Calculated properties

* SnInAg2Sb2 [R3m, rhombohedral], uniaxial [0001] strain of -2.25%: SCAN electronic density of states near the Fermi level (within about 0.2 eV) 0.360 states/eV per atom
* Al2MgS4 [P-42m, tetragonal]: HSE12 calculated E_g 4.37 eV [experimental value: Al2MgS4 (Pnma): band gap 4.14 eV (single crystal, 300 K, optical energy gap)]
* Si4GeC3 [P-43m, cubic], (001) plane strained biaxially by +1.6%: HSE03 electronic density of states near the Fermi level (within about 0.2 eV) 0.080 states/eV per atom, elastic strain energy 6.513 meV per atom, average in-plane normal stress (+ tensile, − compressive) 5.045 GPa
* In2La [Fd-3m, cubic]: PET-OMat-S (machine-learned potential) ΔE_f -0.52 eV per atom
* α-AuTi: PET-OMat-S (machine-learned potential) ΔE_f -0.45 eV per atom
* NiIrMnMo [Pmmm, orthorhombic]: r2SCAN (remark: doubtful; without LO-TO splitting) highest optical phonon frequency at Γ 247 cm⁻¹
* Zr4C3O [Cmmm], on the lattice of Ti4C3O: r2SCAN calculated E_g 0.00 eV
* InZn2AgS4 [I-42m, tetragonal]: SevenNet-0 (machine-learned potential) elastic constant C44 27.90 GPa, Poisson's ratio from the Hill-averaged bulk and shear moduli 0.346, longitudinal wave speed c_L in a polycrystal 4.439 km/s, transverse elastic wave velocity in the polycrystal 2.156 km/s, Debye temperature from elastic constants 255.0 K
* IrRuZrSi2 [I-4m2, tetragonal]: r2SCAN ρλ along the c-axis 10.88 10⁻¹⁶ Ω m²
* BaAsH [P21/m, monoclinic]: PBEsol+SOC Debye temperature from elastic constants 220.9 K
* AlMgSiN3 [P21, monoclinic]: PBEsol lowest ω_opt(Γ) (< 0 if imaginary) 232.9 cm⁻¹, one-third of the trace of the high-frequency dielectric tensor 4.469, orientationally averaged refractive index in the long-wavelength limit 2.114
* ZrMnCoGe [F-43m], +1.5% biaxial strain in the (001) plane: B3LYP+SOC calculated smallest direct gap 1.650 eV, elastic strain energy 6.679 meV per atom, average in-plane normal stress (+ tensile, − compressive) 5.011 GPa
* ZnPtZr [Cmcm, orthorhombic]: rMS-RPBEl volume 17.4 Å^3/atom
* HfPdCuGa2 [I-4m2], on the lattice of HfPdCuSi2: r2SCAN lowest ω_opt(Γ) (< 0 if imaginary) 105.4 cm⁻¹
* Cu2HgGeS2Te2 [C2], -2% biaxial strain in the (010) plane: PBEsol lowest ω_opt(Γ) (< 0 if imaginary) 36.23 cm⁻¹
* As3PO4F4 [P1, triclinic]: rVV10 maximum zone-centre phonon frequency ω_max of the modelled cell 812.6 cm⁻¹, ΔE_mix vs. Cc AsOF and Cc POF -1.431 meV per atom